DFT results

Mg3ZnSi2O8 (P-3m1) by PET-OMat-S+D3(BJ) (machine-learned potential) -> lowest optical phonon at the zone centre (negative if imaginary) 128.3 cm⁻¹, mean lattice thermal conductivity at 300 K 4.988 W/(m K), lattice thermal conductivity across the c axis at 300 K 3.808 W/(m K), lattice thermal conductivity along the c axis at 300 K 7.346 W/(m K), mean lattice thermal conductivity at 300 K with a single isotope of each element 5.100 W/(m K)
orthorhombic B4PAsSb2 (Pmm2, no. 25), 6 GPa by rev-vdW-DF2 -> volume 15 Å³ per atom
tetragonal TaPd (P4/nmm, no. 129), biaxially strained by +3% in the (001) plane, cell otherwise fixed by HSE06 -> calculated band gap 0.0 eV
tetragonal RbKCdO2 (I4mm, no. 107) by PBEsol -> elastic Debye temperature 212.3 K
orthorhombic VMo2TaS8 (Pmm2, no. 25) by HSE06+D3(BJ) -> calculated band gap 0.0 eV
Mg3ZnO4 (Pmm2), at 12 GPa by rigid-ion Morse (force field) -> volume 10 Å³ per atom
tetragonal YIrInGa4 (P4/mmm, no. 123) by r2SCAN -> resistivity at 300 K 17 μΩ cm
orthorhombic Mg2GeO4 (Cmc21, no. 36), 5 GPa by r2SCAN+D3(BJ) -> volume 9 Å³ per atom [measured: Mg2GeO4 (Fd-3m) at ambient pressure: volume = 10.01 Å³/atom (diffraction)]
cubic MgPt6Zn (Fm-3m, no. 225) by SG4 (remark: without LO-TO splitting) -> highest zone-center phonon frequency 300 cm⁻¹
cubic TiRuNiAl (F-43m, no. 216) by SCAN -> density of states within about 0.2 eV of the Fermi level 0.693 states/eV per atom, mean Fermi velocity 3.474 10⁵ m/s
tetragonal Zn2InAl2 (I4/mmm, no. 139) by PBEsol -> volume 18 Å³ per atom
rhombohedral Li3AgCl4 (R3m, no. 160) by PET-OMat-S (machine-learned potential) -> bulk modulus 24 GPa
orthorhombic Rb2HgBi (Cmcm, no. 63) by SG4 -> volume 41 Å³ per atom
tetragonal WMn2Pt (P4/mmm, no. 123) by PET-OMat-S (machine-learned potential) -> volume 14 Å³ per atom
triclinic Tc2As3P5 (P1, no. 1) by PBEsol -> lowest optical phonon at the zone centre (negative if imaginary) 116.0 cm⁻¹
cubic InB3N4 (P-43m, no. 215) by PET-OMAD-S (machine-learned potential) -> Vickers hardness (empirical estimate) 23.64 GPa, longitudinal speed of sound in a polycrystal 9.521 km/s, transverse speed of sound in a polycrystal 5.446 km/s, elastic Debye temperature 901.0 K
sinoite (Si2N2O) by PET-OMAD-S (machine-learned potential) -> bulk modulus 126 GPa
SrPb3Se4 (Cmmm) by r2SCAN -> volume 30 Å³ per atom
rhombohedral Al5P2As2Sb (R3m, no. 160), 1.5 GPa by GFN1-xTB (tight binding) (remark: without LO-TO splitting) -> highest zone-center phonon frequency 472 cm⁻¹
rhombohedral BiSbSeTe2 (R-3m, no. 166) by r2SCAN+rVV10 -> hole mass (harmonic mean over directions) 0.137 m_e
tetragonal BaCu2S2 (I41/amd, no. 141) by PBEsol (remark: without LO-TO splitting) -> highest zone-center phonon frequency 401 cm⁻¹
cubic ZrRuRhGa (F-43m, no. 216), [110], [001] shear strain component = +2.25% by SevenNet-l3i5 (machine-learned potential) (remark: without LO-TO splitting) -> highest zone-center phonon frequency 182 cm⁻¹
rhombohedral Cd7Se3Te4 (R3m, no. 160), same cell size and shape as Hg7Se3Te4 by r2SCAN -> lowest optical phonon at the zone centre (negative if imaginary) 17.37 cm⁻¹
rhombohedral Cs3Na3P2 (R-3m, no. 166) by r2SCAN -> volume 39 Å³ per atom
Sn3WS2Se3 (P3m1) by r2SCAN+rVV10 (remark: without LO-TO splitting) -> highest zone-center phonon frequency 364 cm⁻¹
MoPt2-type VPt2, (010)-plane biaxial strain: -0.75% by MEAM (force field) -> energy relative to the unstrained cell 2.087 meV/atom, mean in-plane stress, positive in tension -2.980 GPa
monoclinic BaSrLa2F10 (C2, no. 5) by r2SCAN (remark: doubtful) -> hole mass (harmonic mean over directions) 2.788 m_e
Ga2TeSe (Pm) by rVV10 -> mean distance from Se to its 3 nearest neighbours 2.542 Å, mean distance from Te to its 3 nearest neighbours 2.701 Å
monoclinic Na4Ni5Pd (Cm, no. 8) by PET-OMat-S (machine-learned potential) -> transverse speed of sound in a polycrystal 2.251 km/s, elastic Debye temperature 286.4 K
trigonal BiSc3In2N6 (P3m1, no. 156) by SOGGA -> volume 12 Å³ per atom
orthorhombic La2Au3Si (Pmm2, no. 25) by PBEsol -> bulk modulus 88 GPa
cubic Ba3NF3 (Pm-3m, no. 221) by vdW-DF3-opt2 -> volume 24 Å³ per atom